{"formula": "Ga2TeSe", "sg": "P3m1", "case": "free-standing 2D crystal, 2L", "xc": "PBE+D3(BJ)", "remark": "doubtful", "E_vac − E_CBM [eV]": 4.50}
{"formula": "CoNiSi2(100)", "sg": "P21", "case": "13.2 Å thick", "xc": "r2SCAN", "γ_surf [J/m^2]": 1.93}
{"formula": "tin antimonide(100)", "sg": "I-4m2", "case": "11.9 Å thick", "xc": "r2SCAN", "density of states N(E) averaged over approximately EF ± 0.2 eV [states/eV per atom]": 0.424}
{"formula": "WMoS2Se2", "sg": "P-6m2", "xc": "HSE06", "calculated width of the largest electronic gap close to EF [eV]": 1.337, "calculated occupied-unoccupied gap [eV]": 1.337, "expt.": "WMoS2Se2 (alloy, P63/mmc): optical gap = 1.74 eV (nanostructure, UV-Vis absorbance)"}
{"formula": "Hg2PBr", "sg": "R3m", "xc": "PET-OMat-S (machine-learned potential)", "cell volume per atom [Å^3/atom]": 31.6}
{"formula": "HfZrN2S", "sg": "Cm", "xc": "MACE-MPA-0+D3(BJ) (machine-learned potential)", "bulk modulus B0 [GPa]": 166}
{"formula": "AgCuAl3", "sg": "P3m1", "xc": "PET-MAD-S 1.6 (machine-learned potential)", "lowest optical phonon frequency at Γ (imaginary shown as negative) [1/cm]": 99.22}
{"formula": "low quartz (silicon dioxide)", "case": "(0001) face, 7.3 Å thick", "xc": "PBE", "average nearest-neighbor distance ⟨dNN⟩ [Å]": 1.592, "height difference between the highest and lowest nuclei in the film [Å]": 6.671, "minimum nearest-neighbour distance [Å]": 1.526}